First-principles data

| compound | symmetry | method | calculated band gap [eV] | lab value |
|---|---|---|---|---|
| 24R-CSi | - | DFT (r2SCAN) | 2.1 | band gap 2.73 eV (24-layer polytype, optical) |
| GdPdZn | Pnma | DFT (r2SCAN) | 0.0 | - |
| Ti5CuSb3 | P63/mcm | DFT (r2SCAN) | 0.0 | - |
| tetragonal AsCuMg | P4/nmm, no. 129 | DFT (r2SCAN) | 0.1 | - |
| Sc3FeAl3Ge2 | P-62m | DFT (r2SCAN) | 0.0 | - |
| hexagonal Ni3Si | P63/mmc, no. 194 | DFT (r2SCAN) | 0.0 | Ni3Si (Pm-3m): band gap 0 eV (metallic, no gap) |
| 4H-BaMnO3 | P63/mmc, no. 194 | hybrid DFT (HSE06) | 3.5 | - |
| trigonal As2O9Sr3Zn | P-3m1, no. 164 | r²SCANh | 0.9 | - |